{"compound": "HfPt2B2", "space_group": "I4/mmm", "method": "GGA-PBEsol", "remark": "without LO-TO splitting", "highest-frequency Γ mode without LO–TO splitting [cm⁻¹]": 865}
{"compound": "AlGa2N2As", "space_group": "Cm", "system": "lattice parameters set to Ga2AlN2P values", "method": "GGA-PBEsol", "remark": "without LO-TO splitting", "highest-frequency Γ mode without LO–TO splitting [cm⁻¹]": 674}
{"compound": "CuAg2Mo", "space_group": "I4/mmm", "method": "MACE-MPA-0 (machine-learned potential)", "remark": "without LO-TO splitting", "highest-frequency Γ mode without LO–TO splitting [cm⁻¹]": 187}
{"compound": "SnSe2 (stannic selenide)", "space_group": "R-3m", "method": "rVV10", "remark": "without LO-TO splitting", "highest-frequency Γ mode without LO–TO splitting [cm⁻¹]": 223}
{"compound": "AuRb2I", "space_group": "R-3m", "method": "GGA-PBEsol", "remark": "without LO-TO splitting", "highest-frequency Γ mode without LO–TO splitting [cm⁻¹]": 85}
{"compound": "rhombohedral trinickel carbide", "method": "HSE", "remark": "without LO-TO splitting", "highest-frequency Γ mode without LO–TO splitting [cm⁻¹]": 698}
{"compound": "CdSrSi", "space_group": "P6_3/mmc", "system": "lattice parameters set to SrAgSi values", "method": "r²SCAN", "remark": "without LO-TO splitting", "highest-frequency Γ mode without LO–TO splitting [cm⁻¹]": 323}
{"compound": "Mg2Cu2Al", "space_group": "Immm", "method": "MACE-MPA-0 (machine-learned potential)", "remark": "without LO-TO splitting", "highest-frequency Γ mode without LO–TO splitting [cm⁻¹]": 331}
{"compound": "TiSi3C4", "space_group": "P3m1", "method": "GFN1-xTB (tight binding)", "remark": "without LO-TO splitting", "highest-frequency Γ mode without LO–TO splitting [cm⁻¹]": 790}
{"compound": "RaAg2Cl6", "space_group": "Immm", "method": "GGA-PBEsol", "remark": "without LO-TO splitting", "highest-frequency Γ mode without LO–TO splitting [cm⁻¹]": 318}
{"compound": "Hg3In3As2PSe3", "space_group": "Cm", "system": "+4.5% biaxial strain in the (010) plane, other dimensions held", "method": "GGA-PBEsol", "remark": "without LO-TO splitting", "highest-frequency Γ mode without LO–TO splitting [cm⁻¹]": 279}
{"compound": "ordered Hf0.5Ti0.5Mn2", "space_group": "F-43m", "method": "GGA-PBEsol", "remark": "without LO-TO splitting", "highest-frequency Γ mode without LO–TO splitting [cm⁻¹]": 367}
{"compound": "SiSn", "space_group": "R-3m", "method": "r²SCAN", "remark": "without LO-TO splitting", "highest-frequency Γ mode without LO–TO splitting [cm⁻¹]": 451}
{"compound": "monoclinic diarsenic tritelluride", "system": "+2% biaxial strain parallel to (001), zero out-of-plane strain", "method": "rVV10", "remark": "without LO-TO splitting", "highest-frequency Γ mode without LO–TO splitting [cm⁻¹]": 180, "observed": "unstrained As2Te3 (alpha, monoclinic, C2/m): highest zone-centre phonon 200 cm⁻¹ (powder, 300 K, Raman spectroscopy)"}
{"compound": "Rh3Nb2Ti", "space_group": "P4/mmm", "method": "r²SCAN", "remark": "without LO-TO splitting", "highest-frequency Γ mode without LO–TO splitting [cm⁻¹]": 287}
{"compound": "ZnInF3", "space_group": "Pm-3m", "method": "PET-MAD-S 1.6 (machine-learned potential)", "remark": "without LO-TO splitting", "highest-frequency Γ mode without LO–TO splitting [cm⁻¹]": 359}
{"compound": "ZrTi2Se6", "space_group": "P-3m1", "method": "r²SCAN+D3(BJ)", "remark": "without LO-TO splitting", "highest-frequency Γ mode without LO–TO splitting [cm⁻¹]": 299}
{"compound": "InBaBO3F2", "space_group": "P6_3/m", "method": "r²SCAN", "remark": "without LO-TO splitting", "highest-frequency Γ mode without LO–TO splitting [cm⁻¹]": 1280}
{"compound": "ZnNbSc2", "space_group": "P4/mmm", "method": "r²SCAN", "remark": "without LO-TO splitting", "highest-frequency Γ mode without LO–TO splitting [cm⁻¹]": 224}
{"compound": "ordered Sn0.25Si0.75", "space_group": "Pmmn", "system": "lattice parameters set to GeSi3 values", "method": "r²SCAN", "remark": "without LO-TO splitting", "highest-frequency Γ mode without LO–TO splitting [cm⁻¹]": 571}
{"compound": "Ga4V2Ag", "space_group": "I4/mmm", "method": "PET-OMAD-S (machine-learned potential)", "remark": "without LO-TO splitting", "highest-frequency Γ mode without LO–TO splitting [cm⁻¹]": 281}
{"compound": "SnCdSb2", "space_group": "I-42d", "system": "+1.2% equibiaxial strain in (100)", "method": "GGA-PBEsol", "remark": "without LO-TO splitting", "highest-frequency Γ mode without LO–TO splitting [cm⁻¹]": 175}
{"compound": "HfO2 (hafnium(IV) oxide)", "space_group": "Pmn2_1", "system": "applied [100]–[010] shear of +2.25%", "method": "GGA-PBEsol", "remark": "without LO-TO splitting", "highest-frequency Γ mode without LO–TO splitting [cm⁻¹]": 681, "observed": "unstrained HfO2 (monoclinic, P21/c): highest zone-centre phonon 774 cm⁻¹ (highest Raman-active mode, Raman spectroscopy)"}
{"compound": "LiC2S2", "space_group": "C2/m", "method": "r²SCAN", "remark": "without LO-TO splitting", "highest-frequency Γ mode without LO–TO splitting [cm⁻¹]": 1486}
{"compound": "Ga5AlP2As4", "space_group": "R3", "system": "+3.6% uniaxial strain along [1-100]", "method": "GFN1-xTB (tight binding)", "remark": "without LO-TO splitting", "highest-frequency Γ mode without LO–TO splitting [cm⁻¹]": 358}
{"compound": "In2CuAgTe4", "space_group": "I-42m", "system": "+2% biaxial strain parallel to (001), zero out-of-plane strain", "method": "r²SCAN", "remark": "without LO-TO splitting", "highest-frequency Γ mode without LO–TO splitting [cm⁻¹]": 164}
{"compound": "CaCuPtSi2", "space_group": "I-4m2", "system": "-1.2% biaxial strain in the (001) plane", "method": "HSEsol", "remark": "without LO-TO splitting", "highest-frequency Γ mode without LO–TO splitting [cm⁻¹]": 416}
{"compound": "Nb5AlC2", "space_group": "P-6m2", "method": "PET-OMAD-S (machine-learned potential)", "remark": "without LO-TO splitting", "highest-frequency Γ mode without LO–TO splitting [cm⁻¹]": 649}
{"compound": "ordered In0.25Al0.75As", "space_group": "P3m1", "method": "GGA-PBEsol", "remark": "without LO-TO splitting", "highest-frequency Γ mode without LO–TO splitting [cm⁻¹]": 369}
{"compound": "Ca4Mn4Sn3Ge", "space_group": "I4mm", "system": "on the lattice of Sr4Mn4Sn3Ge", "method": "MACE-MPA-0 (machine-learned potential)", "remark": "without LO-TO splitting", "highest-frequency Γ mode without LO–TO splitting [cm⁻¹]": 173}
{"compound": "ceria (ceric oxide)", "space_group": "Fm-3m", "method": "r²SCAN", "remark": "without LO-TO splitting", "highest-frequency Γ mode without LO–TO splitting [cm⁻¹]": 435, "observed": "highest zone-centre phonon 462 cm⁻¹ (cubic fluorite, powder, Raman spectroscopy)"}
{"compound": "wolframite-type nickel(II) molybdate", "system": "+1% equibiaxial strain in (010)", "method": "r²SCAN", "remark": "not the ground state; without LO-TO splitting", "highest-frequency Γ mode without LO–TO splitting [cm⁻¹]": 831, "observed": "unstrained NiMoO4 (P2/c): highest zone-centre phonon 852 cm⁻¹ (polycrystal, 295 K, Raman spectroscopy)"}